Simulation summary

With DD-r2SCANH with spin-orbit coupling, we obtain for AgRhS2 [R3m] a calculated band gap of 1.25 eV. With r2SCAN, we obtain for BaNdInO$_{4}$ [#14] (remark: 4f levels left out) a calculated band gap of 3.37 eV. With r2SCAN, we obtain for Cu$_{5}$Sc$_{5}$O$_{13}$ [#1] a calculated band gap of 0.23 eV. With HSE06, we obtain for HgCd$_{4}$Te$_{5}$ [#82] a calculated band gap of 1.23 eV. In the lab, HgCd4Te5 (alloy, F-43m) shows a band gap of 1.05 eV (300 K, optical transmission).